In experiments on bulk AlP (F-43m), the band gap is 2.5 eV (0 K). At the DFT-HSE06 level, the zinc-blende AlP(110) surface (slab thickness = 9.7 Å) shows a calculated energy gap of 1.72 eV.

As measured, MgGeO3 (Pbca) has an optical gap of 5.68 eV (polycrystal, 295 K, diffuse reflectance). At the DFT-r2SCAN level, MgGeO3 (R32, no. 155) shows a calculated energy gap of 3.76 eV.

At the DFT-r2SCAN level, the (001) surface of InCl (Cmcm) (15.8 Å film) shows a calculated energy gap of 1.81 eV.

According to DFT-HSE06, KScHf2O6 (Pmm2, no. 25) has a calculated energy gap of 5.16 eV.

At the DFT-PBE level, ordered Sn0.25Ge0.75 (Pmn21, no. 31) shows a calculated energy gap of 0.00 eV.

According to PBE0@PBE, Ge5Si (Imm2, no. 44) has a calculated energy gap of 1.30 eV.

At the DFT-PBEsol level, PtPdSi4 (R-3m) shows a calculated energy gap of 0.00 eV.

In the lab, bulk GaAs (F-43m) shows a band gap of 1.4 eV (300 K). At the MS2 level, the GaAs(110) surface (slab thickness = 16.3 Å) shows a calculated energy gap of 1.02 eV.

According to PBE0@PBE, the (100) surface of Cs2S3 (Cmc21) (11.4 Å film) has a calculated energy gap of 3.30 eV.

At the DFT-r2SCAN level, α-LiAlO2 shows a calculated energy gap of 7.10 eV.

According to DFT-HSE06, a (001) film of BaCl2 (thickness ~9 Å, Br replacing the outermost Cl atoms) has a calculated energy gap of 6.20 eV.

In experiments on bulk ScRh (CsCl type, Pm-3m), the band gap is 0 eV (a metal, no gap). At the rVV10 level, the CsCl-type ScRh(110) surface (slab thickness = 9.0 Å) shows a calculated energy gap of 0.00 eV.

According to HSE06@PBE, the Al2CO(11-20) surface (P-6m2, no. 187) (slab thickness = 5.2 Å) has a calculated energy gap of 2.69 eV.

According to LAK, the ordered AlP0.5Sb0.5(11-20) surface (R3m, no. 160) (slab thickness = 8.3 Å) has a calculated energy gap of 1.35 eV.

At the DFT-HSE06 level, HfZrSi2O8 (C222, no. 21) shows a calculated energy gap of 5.25 eV.

In the lab, AlAs (F-43m) shows a band gap of 2.16 eV (298 K). At the GW (G₀W₀@PBE) level, AlAs shows a calculated energy gap of 1.94 eV.

At the GFN1-xTB (tight binding) level, ordered Ge0.25Si0.75 (Cm, no. 8) shows a calculated energy gap of 0.16 eV.

According to rev-vdW-DF2, the TiW(100) surface (Cmmm, no. 65) (slab thickness = 11.0 Å) has a calculated energy gap of 0.00 eV.

According to RPBE, a sheet of SnBiSbTe4 (R3m, no. 160) (1-layer) has a calculated energy gap of 0.83 eV.

According to DFT-PBE, CoAgSi4 (R-3m, no. 166) has a calculated energy gap of 0.00 eV.

When bulk Sr (phase not stated) is measured, the band gap is 0 eV (metallic, no gap). According to DFT-PBE, the hexagonal close-packed Sr(10-10) surface (slab thickness = 10.9 Å) has a calculated energy gap of 0.00 eV.

When bulk GaN (P63mc) is measured, the band gap is 3.39 eV (300 K). According to HSE06@PBE, the GaN(10-10) surface (slab thickness = 11.0 Å) has a calculated energy gap of 2.83 eV.

According to DFT-PBE, Pb2HfSnO6 (Amm2, no. 38) has a calculated energy gap of 2.40 eV.

According to DFT-HSE06, the Pb3S2Se(11-20) surface (P-3m1, no. 164) (slab thickness = 4.2 Å) has a calculated energy gap of 2.33 eV.

According to WC+SOC, ordered Ta0.25Nb0.75 (Fm-3m, no. 225) has a calculated energy gap of 0.00 eV.

At the GLLB-SC level, the MgCd2ZnS4(11-20) surface (P3m1, no. 156) (slab thickness = 10.0 Å) shows a calculated energy gap of 3.89 eV.

According to DFT-HSE06, ordered Sc0.5Ga0.5N (P3m1, no. 156) has a calculated energy gap of 3.29 eV.

According to DFT-PBEsol, the Zr2Au(101) surface (I4/mmm, no. 139) (slab thickness = 9.4 Å) has a calculated energy gap of 0.00 eV.

At the LDA+U level, the tetragonal scheelite BiVO4(001) surface (slab thickness = 8.7 Å) shows a calculated energy gap of 2.16 eV.

At the PBEsol+D3(BJ) level, the (010) surface of Al2B2As3Sb (Cm) (7.4 Å film) shows a calculated energy gap of 0.46 eV.

At the DFT-PBE level, the TiVGe4(110) surface (F222, no. 22) (slab thickness = 4.3 Å) shows a calculated energy gap of 0.00 eV.

According to PBE+D3(BJ), a sheet of MnReS4 (P-1) (2 layers) (remark: doubtful) has a calculated energy gap of 0.86 eV.